First-principles data

Cu3NbSeTe3 (space group R3m); hybrid DFT (HSE06); atomic volume 26.3 Å3/atom
Zr3GeP (space group Cmcm); PET-OMAD-S (machine-learned potential); atomic volume 19.6 Å3/atom
Rb5AgO2Te (space group P4/mmm); MACE-MPA-0 (machine-learned potential); atomic volume 34.8 Å3/atom
tetragonal Ti4RuFe3 (space group I4/mmm), -1.5% biaxial strain in the (001) plane; DFT (r2SCAN); atomic volume 12.9 Å3/atom
orthorhombic HfZr6In (space group Amm2), -1.6% uniaxial strain along [001]; DFT (r2SCAN); atomic volume 22.7 Å3/atom
trigonal CoAl4Cu3 (space group P3m1); DFT-PBEsol; atomic volume 13.1 Å3/atom
1T-hafnium ditelluride; rev-vdW-DF2; atomic volume 29.8 Å3/atom
tetragonal Cs3WO8 (space group I-42m); revTPSS; atomic volume 19.5 Å3/atom
tetragonal niobium pentafluoride (NbF5) (space group P4/n), at 6 GPa; PET-OMAD-S+D3(BJ) (machine-learned potential); atomic volume 11.4 Å3/atom; vs observed: NbF5 (C2/m) at ambient pressure: volume = 14.72 Å³/atom (diffraction)
cubic Cs2NaNF6 (space group Fm-3m); DFT (r2SCAN); atomic volume 15.7 Å3/atom
monoclinic ZnAl2SnN4 (space group Pm), -1% biaxial strain in the (001) plane; PET-MAD-S 1.6 (machine-learned potential); atomic volume 11.8 Å3/atom
orthorhombic indium sesquioxide (In2O3) (space group Cmc2_1), -3% biaxial strain in the (001) plane; hybrid DFT (HSE06); atomic volume 18.7 Å3/atom; vs observed: unstrained In2O3 (R-3c): volume = 12.61 Å³/atom (diffraction)
Ta2W3 (space group I4/mmm); EAM (force field); atomic volume 16.6 Å3/atom
AgAl2S4 (space group P-42m); optB88-vdW; atomic volume 22.4 Å3/atom
cubic disodium oxide (Na2O) (space group Fd-3m), +2% biaxial strain in the (111) plane; PET-OMAD-S+D3(BJ) (machine-learned potential); atomic volume 40.7 Å3/atom; vs observed: unstrained Na2O (Fm-3m): volume = 14.25 Å³/atom (diffraction)
PdO2F5 (space group P1), -2.4% uniaxial strain along [001]; r²SCAN+D3(BJ); atomic volume 12.2 Å3/atom